DFT results

[PBEsol] Bi₂O₅Sr₂ [Pnma]: V/N = 18.6 Å³/atom
[PBEsol] C₆Hf₂Nb₃Ti [C2/m]: V/N = 11.2 Å³/atom
[HSE06] Ag₂AuRh [Cmmm] (remark: doubtful): V/N = 16.7 Å³/atom
[HSE06] tetragonal scheelite bismuth vanadate: V/N = 12.7 Å³/atom [expt.: BiVO4 (Pbcn): volume = 13.51 Å³/atom (diffraction)]
[PET-OMat-S (machine-learned potential)] FeCN₂ (iron carbodiimide) [P6₃/mmc] (remark: not the ground state): V/N = 10.6 Å³/atom [expt.: volume = 10.87 Å³/atom (293 K, diffraction)]
[PBEsol] ordered Hf₀.₅Zr₀.₅Re₂ [P6₃mc]: V/N = 17.0 Å³/atom
[r2SCAN] Al₃LaPd₄ [C2/m]: V/N = 17.7 Å³/atom
[r2SCAN+D3(BJ)] CdCl₂ (cadmium chloride) [R3̄m]: V/N = 24.7 Å³/atom [expt.: volume = 24.94 Å³/atom (diffraction)]